Simulation summary

[r2SCAN+rVV10] tetragonal PdO in P42/mmc: volume per atom = 12.4 Å^3/atom [lab value: volume = 12.23 Å³/atom (diffraction)]
[r2SCAN+rVV10] Hg3Se2Br2 in I213, temperature: 300: four-phonon (4ph) share of scattering among the phonons responsible for heat transport at 300 K from the Peierls–Boltzmann equation in r2SCAN = 27 %, phonon mean free path at 50% cumulative lattice thermal conductivity at 300 K (BTE, r2SCAN) = 19.6 nm
[r²SCAN] WKO3 in Pm-3m: transport spin polarization (negative if minority spins dominate) = 0.0 %, smallest principal value of the plasma frequency tensor = 5.34 eV, highest Drude plasma frequency along any direction = 5.34 eV, ρλ figure of merit = 14.1 10⁻¹⁶ Ω m², minimum ρλ over the transport axes = 14.1 10⁻¹⁶ Ω m², (ρλ)_max (worst axis) = 14.1 10⁻¹⁶ Ω m²
[r²SCAN] Mo2HfPa in Fm-3m: mass per unit volume = 13.10 g cm⁻³, ΔE vs. competing phases = 89 meV atom⁻¹, E_coh per atom = 6.03 eV per atom, density of states at the Fermi energy = 0.85 per eV per atom